First-principles data

formula	space group	functional	shear modulus [GPa]	Young's modulus [GPa]	measured
Ga3Ni3Si4	No. 229	r2SCAN	63	166	-
KBaNb5O9	P4mm	r2SCAN	112	280	-
AgMgNaO4Si	No. 7	r2SCAN	36	96	-
CoPtGe2	Pmn21	r2SCAN	76	194	-
CeN2Pm	No. 166	r2SCAN	92	225	-
LuZn3AuO5	R3m	r2SCAN	40	110	-
LiMn4O12P3	No. 62	r²SCAN+U	37	96	-
Au2HgSiTe4	No. 81	r²SCAN+rVV10	7	20	-
Sc2Te3	No. 12	r²SCAN+rVV10	21	53	-
AlGa2N3	No. 119	r²SCAN+rVV10	118	297	-
HfMo7	No. 12	r2SCAN	109	286	-
MgNiP2S6	No. 4	r²SCAN+rVV10	22	53	-
Mn3Co20B6	Fm-3m	r2SCAN	109	277	-
ordered W0.5Mo0.5O3	No. 2	r²SCAN+rVV10	52	111	-
AlBa16GdO40Sc14	No. 6	r2SCAN	53	136	-
Nb3O20Ru7	No. 65	r2SCAN	94	251	-
La2W2O9	P21/c	r2SCAN	50	133	-
Ir5O24Sr9	No. 167	r2SCAN	42	107	-
CFe3Pt	No. 221	r2SCAN	53	147	-
AgGaTe3Zn	No. 8	r²SCAN+rVV10	19	52	-
Y2GaIrW2O12	P21	r2SCAN	87	225	-
BRuZr	No. 51	r2SCAN	144	358	-
Nb2O5	No. 15	r2SCAN	53	145	Nb2O5 (P2/m): shear modulus 58.5 GPa (polycrystal, 295 K, sonic resonance); Nb2O5 (phase not stated): Young's modulus 180 GPa (298 K)
Al4Ge3O12	No. 23	r2SCAN	112	277	-
As4Ir3KRu	No. 28	r2SCAN	21	53	-
Cu3Ir2O24Pt3Ru4	No. 3	r2SCAN	86	227	-
I2Mo3Te6Zr	No. 194	r²SCAN+rVV10	24	59	-
Al2MoO6	P42/mnm	PBEsol	126	317	-
O7Ti2W	No. 12	r²SCAN+U	73	189	-
CoSb3	No. 58	r2SCAN	38	96	CoSb3 (skutterudite, Im-3): shear modulus 57 GPa (298 K, 95% dense), Young's modulus 136 GPa (298 K, 99% dense)
Bi2O12Rb3V3	No. 15	r2SCAN	26	65	-
GeN4Si6	No. 4	r2SCAN	88	216	-